DFT results

SnMoS4 [P-6m2], +1.5% biaxial strain in the (0001) plane, other dimensions held by PBEsol => computed band gap 0.00 eV
ZnSnO2 [Pm, #6] by HSE06 => computed band gap 1.06 eV
Cd2MgSe3 [P3m1, #156], +3% uniaxial strain along [1-100] by r2SCAN0 => computed band gap 2.90 eV
PbSiC2 [P3m1] by HSE06@PBE => computed band gap 0.94 eV
VTa2Si6 [Fmmm, #69] by PBE => computed band gap 0.00 eV
GaAlS3 [Cm] by PBE => computed band gap 1.18 eV
AgAlSb4O12 [P2/m, #10] by PW91 => computed band gap 0.00 eV
CoNiO2 [P2/m, #10], +1.6% biaxial strain in the (100) plane by AM05 => computed band gap 0.00 eV
PtPdSi [F-43m, #216], +3% biaxial strain in the (001) plane by BLYP => computed band gap 0.00 eV
LiInSeTe [P3m1, #156] by PBE => computed band gap 0.27 eV
GeTi2O6 [C2, #5] by PBEsol => computed band gap 3.68 eV
PbGeAs2 [R3m, #160], on the lattice of PbSnAs2 by revPBE+D3(BJ) => computed band gap 0.00 eV
CdHg2Te3 [P3m1, #156] by WC => computed band gap 0.00 eV
ScGe2SbTe5 [P3m1, #156] by LAK => computed band gap 0.22 eV
Mg8S7Se [P3m1], +1% uniaxial strain along [0001] by HSE06@PBE => computed band gap 3.65 eV
Si5C4Ge [I-4, #82], +1% biaxial strain in the (001) plane, other dimensions held by HSE06@PBE => computed band gap 1.64 eV
niobium dioxide [I41/amd, #141] by SCAN => computed band gap 0.00 eV; vs observed: NbO2 (I41/a): band gap 0.88 eV
WMoS4 [P-3m1, #164], -3% biaxial strain in the (0001) plane, other dimensions held by PBEsol => computed band gap 0.74 eV; vs observed: unstrained WMoS4 (alloy, P63/mmc): band gap 1.4 eV (photoluminescence at ambient conditions)
GeC [R-3m] by GFN1-xTB (tight binding) => computed band gap 1.33 eV
Sn2HfTiO6 [P4/mmm, #123] by HSE06 => computed band gap 2.18 eV
CuCo2O4 [Fd-3m], +1.6% biaxial strain in the (001) plane, other dimensions held by PBE => computed band gap 0.00 eV; vs observed: unstrained CuCo2O4 (spinel, Fd-3m): optical gap 1.38 eV (powder, direct transition, 32 nm crystallites, diffuse reflectance)
SrCaFeNbO6 [F-43m, #216] by revTPSS => computed band gap 0.00 eV
SnWS4 [Cm, #8] by optB86b-vdW => computed band gap 0.00 eV
Sn4S5Se3 [R3m], +1.6% biaxial strain in the (0001) plane by HSE06@PBE => computed band gap 1.33 eV; vs observed: unstrained SnS1.25Se0.75 (alloy, P-3m1): optical gap 1.71 eV (300 K, piezoreflectance)